{"formula": "monoclinic Ba₂LaNbO₆", "sg": "C2/m", "xc": "PET-OMat-S (machine-learned potential)", "volume [Å³/atom]": 16.7, "measured": "volume = 16.10 Å³/atom (diffraction)"}
{"formula": "tetragonal FeCuAl", "sg": "P4/nmm", "case": "parallel spin alignment", "xc": "r2SCAN", "volume [Å³/atom]": 12.3}
{"formula": "rhombohedral ordered Sr₀.₈Ca₀.₂Te", "sg": "R3̄m", "case": "cell parameters taken from Ba₄CaTe₅", "xc": "GW (G0W0 from HSE06)", "calculated smallest direct gap [eV]": 3.439}
{"formula": "trigonal TiMnTe₄", "sg": "P3̄m1", "xc": "HSE12s", "largest spin moment on one atom [μB]": 4.103}
{"formula": "orthorhombic Ti₂CuAl", "sg": "Pmmm", "case": "external pressure of 4 GPa", "xc": "PBEsol", "calculated band gap [eV]": 0.00}
{"formula": "hexagonal close-packed palladium", "xc": "MEAM (force field)", "lowest optical phonon at the zone centre (negative if imaginary) [cm⁻¹]": 86.22}
{"formula": "rhombohedral lithium scandate", "sg": "R3̄m", "xc": "PBEsol+U", "lowest optical phonon at the zone centre (negative if imaginary) [cm⁻¹]": -131.2, "mean electronic relative permittivity": 3.755, "long-wavelength refractive index (mean over directions)": 1.938, "birefringence (extraordinary less ordinary index)": -0.295}
{"formula": "rhombohedral InAl₄NAs₄", "sg": "R3m", "case": "cell parameters taken from InAl₄NP₄", "xc": "HSE06", "calculated band gap [eV]": 0.00}
{"formula": "rhombohedral HfTi₃WC₅", "sg": "R3m", "xc": "HSE06", "density of states within about 0.2 eV of the Fermi level [states/eV per atom]": 0.151}
{"formula": "monoclinic Ag₃LaGa₂O₆", "sg": "C2/m", "case": "uniaxial strain ε = -1% along [100]", "xc": "PBEsol", "volume [Å³/atom]": 13.7}
{"formula": "trigonal Co₃CuAl₂", "sg": "P3m1", "xc": "v2-sregTM", "magnetic moment [μB/atom]": 0.67}
{"formula": "tetragonal Fe₅Ga₂Ge", "sg": "I4/mmm", "xc": "r2SCAN", "magnetic moment [μB/atom]": 1.35}
{"formula": "orthorhombic TaCoIr", "sg": "Cmmm", "xc": "r2SCAN", "density [g/cm³]": 17.18, "mean distance to the nearest neighbour [Å]": 2.585}
{"formula": "orthorhombic TiBr₂Cl", "sg": "Amm2", "xc": "r²SCAN+D3(BJ)", "volume [Å³/atom]": 26.7}
{"formula": "cubic InNiF₃", "sg": "Pm3̄m", "xc": "PET-OMat-S (machine-learned potential)", "shear modulus (Hill average) [GPa]": 34.16, "Young's modulus (Hill average) [GPa]": 89.57, "highest zone-centre vibration of the computed cell [cm⁻¹]": 464.8, "Poisson's ratio (Hill average)": 0.311, "longitudinal speed of sound in a polycrystal [km/s]": 4.800, "transverse speed of sound in a polycrystal [km/s]": 2.514}
{"formula": "Nb3TeSe", "sg": "Cmcm", "xc": "r²SCAN+rVV10", "remark": "doubtful", "density of states within about 0.2 eV of the Fermi level [states/eV per atom]": 0.464}
{"formula": "orthorhombic Au₂CdSiSe₄", "sg": "Pmn2₁", "xc": "PBEsol", "onset of strong absorption (10 per μm) [eV]": 1.962, "reflectance at 589 nm [%]": 37.01, "refractive index at 589 nm": 3.970, "extinction coefficient at 589 nm": 0.715, "refractive index at 193 nm": 1.756, "extinction coefficient at 193 nm": 2.008}
{"formula": "trigonal CoAuCu₄Sn₆", "sg": "P3̄m1", "case": "external pressure of 5 GPa", "xc": "HSE06", "density of states within about 0.4 eV of the Fermi level [states/eV per atom]": 0.291}
{"formula": "trigonal TiPt₄S₃Se₇", "sg": "P3m1", "xc": "rev-vdW-DF2", "density of states within about 0.4 eV of the Fermi level [states/eV per atom]": 0.301}
{"formula": "cubic Rb₃TaTe₄", "sg": "I4̄3m", "case": "(001)-plane biaxial strain: +2.4%", "xc": "DD-PBE0", "calculated band gap [eV]": 2.59}
{"formula": "tetragonal YPd₂Ge₂", "sg": "I4/mmm", "xc": "LAK", "reflectance at 589 nm [%]": 46.02, "refractive index at 589 nm": 1.877, "extinction coefficient at 589 nm": 2.373, "refractive index at 193 nm": 1.720, "extinction coefficient at 193 nm": 1.861}
{"formula": "orthorhombic Cu₃BrI₂", "sg": "Imm2", "xc": "GFN1-xTB (tight binding)", "hole mass (harmonic mean over directions) [m_e]": 1.145, "shear modulus (Hill average) [GPa]": 15.60, "Young's modulus (Hill average) [GPa]": 42.51, "Poisson's ratio (Hill average)": 0.363, "longitudinal speed of sound in a polycrystal [km/s]": 3.739}
{"formula": "tetragonal ordered Ta₀.₅Nb₀.₅Co₂Al", "sg": "P4/mmm", "xc": "WC", "magnetic moment [μB/atom]": 0.46}
{"formula": "rhombohedral Zn₇Se₆Te", "sg": "R3m", "xc": "mBEEF", "remark": "doubtful: it includes the strain energy of another functional's geometry", "formation energy [eV/atom]": -0.69}